First-principles data

LDA gives Ga1 In3 S1 Se3 (#156) (remark: doubtful: it includes the strain energy of another functional's geometry) an energy of formation of -0.51 eV/atom.
PET-OMat-S (machine-learned potential) gives Cu2PbZrTe4 (Pm) an energy of formation of -0.40 eV/atom.
PBE+U gives GdFe6Ag2Sn4 (P6/mmm) an energy of formation of 0.00 eV/atom.
GGA-PBEsol gives ZrTe₂ (zirconium(IV) telluride) (#164) (remark: doubtful: it includes the strain energy of another functional's geometry) an energy of formation of -0.89 eV/atom. In the lab, it shows a formation enthalpy of -294.1 kJ/mol (powder, 298.15 K, fluorine combustion calorimetry).
PET-OMAD-S+D3(BJ) (machine-learned potential) predicts that ordered InSe₀.₅S₀.₅ (#187) has an energy of formation of -0.50 eV/atom.
PET-OMAD-S (machine-learned potential) predicts that NaI3 (I4/mmm) (remark: doubtful: it includes the strain energy of another functional's geometry) has an energy of formation of -0.71 eV/atom.
GGA-PBE predicts that LiCaP (P-62m) has an energy of formation of -1.06 eV/atom.
SevenNet-l3i5 (machine-learned potential) predicts that Si8 W3 Zr1 (#8) (remark: doubtful: it relaxed to a cell whose proportions differ from the given one's by over 8%) has an energy of formation of -0.32 eV/atom.